Computed values

[PET-OMat-S (machine-learned potential)] PbGe (space group F-43m): cell volume per atom = 33.5 Å3/atom
[PET-OMat-S (machine-learned potential)] FeGa (space group Pm-3m): cell volume per atom = 12.1 Å3/atom [experiment: FeGa (R-3m): volume = 13.33 Å³/atom (diffraction)]
[PET-MAD-S 1.6 (machine-learned potential)] NbTaCN (space group Imm2): cell volume per atom = 11.2 Å3/atom
[GGA-PBEsol] Ge4Si (space group C2/m): cell volume per atom = 22.3 Å3/atom
[MACE-MPA-0+D3(BJ) (machine-learned potential)] GaInS2 (space group R3m): cell volume per atom = 24.3 Å3/atom
[GGA-PBEsol] LaLu (space group P-6m2): cell volume per atom = 31.1 Å3/atom
[GGA-PBEsol] β-HgS (space group F-43m): cell volume per atom = 25.5 Å3/atom [experiment: volume = 25.05 Å³/atom (diffraction)]
[MACE-MPA-0 (machine-learned potential)] MoWGeSi3 (space group P4mm): cell volume per atom = 14.0 Å3/atom
[GGA-PBEsol] sulvanite-type TaCu3S4 (space group P-43m): cell volume per atom = 20.1 Å3/atom
[PBE+D3(BJ)] Ga3AlTe2Se2 (space group Cm): cell volume per atom = 27.2 Å3/atom
[PET-OMat-S (machine-learned potential)] Al4YN5 (space group C2/m): cell volume per atom = 9.9 Å3/atom
[GGA-PBE] Mg7SiN6 (space group Ibam): cell volume per atom = 11.6 Å3/atom
[GGA-PBEsol] Au2Ti (space group I4/mmm): cell volume per atom = 16.4 Å3/atom [experiment: volume = 16.74 Å³/atom (diffraction)]
[PET-OMat-S (machine-learned potential)] In5PAs4 (space group R3m): cell volume per atom = 29.0 Å3/atom
[GGA-PBEsol] W4Ti (space group C2/m): cell volume per atom = 15.6 Å3/atom
[r²SCAN+D4] CuAu-ordered Ga2SbAs (space group P-4m2): cell volume per atom = 25.4 Å3/atom